With GGA-PBEsol, we obtain for SnSi₂O₆ (C222, no. 21) (P = 2 GPa) a unit-cell edge length a of 5.195 Å, a b-axis length of 9.384 Å, a unit-cell parameter c of 5.837 Å, a density of 3.162 g/cm^3, an average nearest-neighbor distance ⟨dNN⟩ of 1.646 Å and a mean distance between the tin site and the 4 closest atoms of 1.922 Å. Calculations on VMo3Se8 (Imm2) with r²SCAN+rVV10 yield a cell volume per atom of 21 Å³/atom. Calculations on RbNiPO4 (Pna21) with PBE+U yield a cell volume per atom of 16 Å³/atom. Calculations on BaSrMn₂O₆ (barium strontium manganese oxide) (Fm-3m, no. 225) with PET-OMat-S (machine-learned potential) (remark: not the ground state) yield a bulk elastic modulus of 111 GPa. With LAK, we obtain for SiGeP₂O (P2₁, no. 4) ((010) plane strained biaxially by +1.5%) a computed bandgap of 1.9 eV. Calculations on wurtzite carborundum with SevenNet-l3i5 (machine-learned potential) yield a stiffness matrix element C44 of 103.9 GPa, an isotropic Poisson ratio (VRH) of 0.261, a Vickers hardness (empirical model) of 18.54 GPa, a polycrystalline P-wave velocity of 10.94 km/s, a vt (polycrystal) of 6.223 km/s and a Debye temperature (elastic) of 940.5 K. Experimentally, SiC (3C, F-43m) has a Debye temperature of 1200 K. Experimentally, SiC (hexagonal, P63mc) has a Vickers hardness of 2500 kgf/mm² (load 50-1000 g). Experimentally, SiC (phase not stated) has a longitudinal speed of sound of 12.5 km/s (macroscopically isotropic) and a transverse speed of sound of 7.52 km/s (ceramic, 293 K, sintered). Experimentally, SiC (α, P63mc) has a Poisson's ratio of 0.16 (ceramic, sintered). With Stillinger-Weber (force field), we obtain for HgCd₂STe₂ (Imm2, no. 44) ([001] axis strained uniaxially by +0.8%) a cell volume per atom of 31 Å³/atom. With GGA-PBEsol, we obtain for Sr₁₀Ge₃Si₃ (F222, no. 22) ((100) plane strained biaxially by +3%) (remark: doubtful) an electronic DOS in a window of about ±0.4 eV centered on the Fermi energy of 0.475 states/eV per atom. Calculations on Li₂NbBiO₆ (lithium niobium bismuth oxide) (R-3, no. 148) with GGA-PBEsol yield a cell volume per atom of 11 Å³/atom. With GGA-PBE, we obtain for Hf2ZrC3 (Immm) (remark: doubtful: it includes the strain energy of another functional's geometry) an E_form of -1.0 eV per atom. Calculations on TiWSi₄ (titanium tungsten silicide) (Amm2, no. 38) ([100] axis strained uniaxially by +1%) with PET-MAD-S 1.6 (machine-learned potential) yield an elastic strain energy of 0.637 meV atom⁻¹ and a uniaxial stress σ (positive in tension) of 1.389 GPa. Calculations on MgNi2O4 (I41/amd) with PBE+U yield a cell volume per atom of 10 Å³/atom. With GGA-PBE, we obtain for CdSnO3 (Pnma) a cell volume per atom of 13 Å³/atom. With GGA-PBE, we obtain for InGa₂Al₃Sb₆ (indium gallium aluminum antimonide) (P31m, no. 157) ([0001] axis strained uniaxially by -2.4%) (remark: doubtful: the gap is so narrow that the bands may be inverted) a harmonic mean of the directional hole effective masses of 0.184 mₑ. With PBE+U, we obtain for Ba₄VMo₂O₁₂ (barium vanadium molybdenum oxide) (C2/m, no. 12) a largest on-site spin moment of 1.020 μB. With RPBE, we obtain for intermetallic MnFePdPt (Pmm2, no. 25) (fixed MnFePdNi cell) an electronic DOS in a window of about ±0.2 eV centered on the Fermi energy of 0.762 states/eV per atom, an average vF of 3.628 10⁵ m/s, a spin polarization near the Fermi level of -54.53 % and a largest on-site spin moment of 3.654 μB. Calculations on molybdenum monophosphide (P6₃/mmc, no. 194) (+3% biaxial strain parallel to (0001), zero out-of-plane strain) with GGA-PBEsol yield an average nearest-neighbor distance ⟨dNN⟩ of 2.483 Å, a shortest bond length from Mo to its first coordination sphere of 2.483 Å and a longest Mo–neighbour distance in the first coordination sphere of 2.483 Å. With GGA-PBE, we obtain for RbLaS₂ (rubidium lanthanum sulfide) (R-3m, no. 166) ((0001) plane strained biaxially by +2%) a cell volume per atom of 32 Å³/atom. As measured, unstrained RbLaS2 (R-3m) has a volume of 30.54 Å³/atom (293 K, diffraction). With GGA-PBEsol, we obtain for ZrLaNO₂ (Pmma, no. 51) a cell volume per atom of 14 Å³/atom. Calculations on PtSn₂S₅Se (Cm, no. 8) ((100) plane strained biaxially by +2%) with r²SCAN+rVV10 yield a computed bandgap of 1.1 eV. Calculations on intermetallic Ti₄Cr₂AlSn (R-3m, no. 166) with SevenNet-l3i5 (machine-learned potential) (remark: without LO-TO splitting) yield a highest Γ-point phonon frequency of 350 cm⁻¹. With GGA-PBEsol, we obtain for Zn₄GeSiO₈ (I-4, no. 82) ([100] axis strained uniaxially by +3%) (remark: doubtful) a harmonic mean of the directional hole effective masses of 2.961 mₑ. With PET-OMAD-S (machine-learned potential), we obtain for SnCdSiGeO₇ (P1, no. 1) ([010] axis strained uniaxially by -2.4%) a cell volume per atom of 12 Å³/atom. With PBE+D3(BJ), we obtain for SnSSe (P2/m) (remark: without LO-TO splitting) a highest Γ-point phonon frequency of 303 cm⁻¹.